At the optB86b-vdW level, VGeSe4 (P-3m1) (superlattice with a 1 + 1 repeat) shows a total magnetic moment per atom of 0.15 Bohr magnetons per atom.
According to PBEsol, Ni2FeMn (I4/mmm) has a total magnetic moment per atom of 1.84 Bohr magnetons per atom.
At the PBEsol level, FeRuNbSc (P4mm) shows a total magnetic moment per atom of 0.02 Bohr magnetons per atom.
According to PBE, TiCuNiAl (P4mm) has a total magnetic moment per atom of 0.13 Bohr magnetons per atom.
At the LDA level, InAlCd2Cu2Mn2 (P4mm) (superlattice with a 1 + 1 repeat) shows a total magnetic moment per atom of 0.70 Bohr magnetons per atom.
According to PBEsol, Ni2CuCoFe4 (P4/mmm) (superlattice with a 2 + 2 repeat) has a total magnetic moment per atom of 1.68 Bohr magnetons per atom.
At the PW91 level, NiPdCoFe (Pmmm) shows a total magnetic moment per atom of 1.38 Bohr magnetons per atom. In the lab, Fe0.25Co0.25Ni0.25Pd0.25 (alloy, Fm-3m) shows a saturation moment per atom of 1.458 μB (50 K, isothermal magnetization curve).
According to HSE06, a two-dimensional structure of cobalt diiodide (bilayer, parallel stacking, I over I) has a total magnetic moment per atom of 0.33 Bohr magnetons per atom.
According to PW91, a sheet of VTe2 has a total magnetic moment per atom of 0.30 Bohr magnetons per atom.
According to PBEsol, gadolinium(III) nitride (Fm-3m) has a total magnetic moment per atom of 3.50 Bohr magnetons per atom. Measurements on it find a saturation moment per atom of 3.3 μB (0 K).
According to PBEsol, Mg2ZnCuO4 (P-6m2) (1 + 1 superlattice) has a total magnetic moment per atom of 0.12 Bohr magnetons per atom.
According to rev-vdW-DF2, a two-dimensional structure of iron dibromide (bilayer, parallel stacking, Br over Br) has a total magnetic moment per atom of 1.33 Bohr magnetons per atom.
According to r2SCAN+rVV10, MoVSSeTe2 (P3m1) (superlattice with a 1 + 1 repeat) has a total magnetic moment per atom of 0.16 Bohr magnetons per atom.
At the r²SCAN level, a two-dimensional structure of iron diiodide shows a total magnetic moment per atom of 1.33 Bohr magnetons per atom.
At the PBEsol level, PdAgCo2 (P-6m2) (superlattice with a 1 + 1 repeat) shows a total magnetic moment per atom of 1.00 Bohr magnetons per atom.